First-principles data

With MACE-MPA-0 (machine-learned potential), we obtain for Mg5Pd4Pt (space group P4/mmm) (remark: doubtful: it relaxed to a cell whose proportions differ from the given one's by over 8%) a bulk modulus of 92 GPa.
Calculations on Ba3Hf2S7 (space group I4/mmm) (+1.2% shear strain between [110] and [001]) with PBEsol yield a hole mass (harmonic mean over directions) of 0.757 m_e, an energy relative to the unstrained cell of 0.281 meV/atom and a shear stress of 0.294 GPa.
With r2SCAN+rVV10, we obtain for SeTeV (space group P3m1) a magnetic moment of 0.40 μB/atom.
Calculations on monoclinic AgCNS (uniaxial strain ∥ [100]: +3%) with N12-SX yield a calculated band gap of 3.45 eV. In experiments on AgCNS (C2/c), the band gap is 3.4 eV (powder, nanostructure, diffuse reflectance).
With SevenNet-l3i5 (machine-learned potential), we obtain for AlCl6Co (space group C2/c) (remark: doubtful: it includes the strain energy of another functional's geometry) a formation energy of -1.00 eV/atom.
Calculations on WCr2PtC (space group P4/mmm) (+1% biaxial strain in the (001) plane) with r2SCAN yield a strain normal to the (001) plane of -0.270 %.
Calculations on tetragonal Si2Y with PBEsol+SOC (remark: doubtful: it includes the strain energy of another functional's geometry) yield a formation energy of -0.63 eV/atom.
With r2SCAN+rVV10, we obtain for PtS6Se2Sn3 (space group C2/m) (remark: doubtful) an electron effective mass of 0.56 m_e.
With TASK, we obtain for As2BIn4P3 (space group Imm2) a calculated band gap of 0.68 eV.
Calculations on Ba2HgP2 (space group Cmc2_1) with PBEsol yield an electron effective mass of 0.16 m_e.
Calculations on HfSSe (space group P6_3mc) with LDA yield a formation energy of -1.51 eV/atom.
Calculations on Ca2O7Sb2 (space group P2_1) with r2SCAN+D3(BJ)-ATM yield a volume of 12.7 Å³/atom. Experimentally, Ca2O7Sb2 (Fd-3m) has a volume of 12.27 Å³/atom (diffraction).
Calculations on VFe5S8 (space group Pm) (at 5 GPa) with PBEsol yield a volume of 14.0 Å³/atom.
With MACE-MPA-0 (machine-learned potential), we obtain for cubic perovskite BaO3Zr (relaxed from P4/mbm) a formation energy of -3.38 eV/atom. When it is measured, the formation enthalpy is -1780 kJ/mol, or -3.689 eV/atom (298 K, Barin's thermochemical tables).
With HSE06, we obtain for Sn4Zn2Se5Te (space group P3m1) (on the lattice of Hg4Zn2Se5Te) a calculated band gap of 0.00 eV.
Calculations on Co2Fe3Mn2 (space group Cm) (applied [010]–[001] shear of +1.8%) with HSE06 yield a calculated band gap of 0.00 eV.
Calculations on CsNdO2 (space group R-3m) with SevenNet-l3i5 (machine-learned potential) yield a shear modulus (Hill average) of 35.36 GPa, a Young's modulus (Hill average) of 90.96 GPa, an elastic constant C11 of 153.8 GPa, an elastic constant C12 of 53.38 GPa, an elastic constant C13 of 29.43 GPa and an elastic constant C33 of 117.5 GPa.
Calculations on V2WFe (space group Fm-3m) with MACE-MPA-0 (machine-learned potential) yield a lowest optical phonon at the zone centre (negative if imaginary) of 199.5 cm⁻¹.
Calculations on Cu2Sb4Sr3Zn2 (space group P-3m1) with SOGGA yield a volume of 25.5 Å³/atom.
Calculations on CrInPt2 (space group P4/mmm) (+2.4% (001) biaxial strain) with r2SCAN yield a largest spin moment on one atom of 3.826 μB and a mean in-plane stress, positive in tension of 3.594 GPa.
Calculations on Mg2Y3Sn (space group P-3m1) with HSE06 yield a density of states within about 0.2 eV of the Fermi level of 0.434 states/eV per atom.
With WC, we obtain for CoIrMo2 (space group P4/mmm) a calculated band gap of 0.00 eV.
Calculations on PbS2Sn (space group Amm2) (+1% (001) biaxial strain) with HSE06 yield a calculated band gap of 1.19 eV. When unstrained PbS2Sn (Pnma) is measured, the optical gap is 1.05 eV.
With r2SCAN, we obtain for CdO6Ta2 (space group C2/m) a hole mass (harmonic mean over directions) of 1.194 m_e.